Q: What does derived from a Pourbaix diagram (r2SCAN+U, with tabulated energies of ions and oxides) give for Cd2Mn3O8 (space group C2/m)?
A: The max. ΔG_pbx per Mn atom (pH 14, 0.6 to 1.5 V) is 0.33 eV.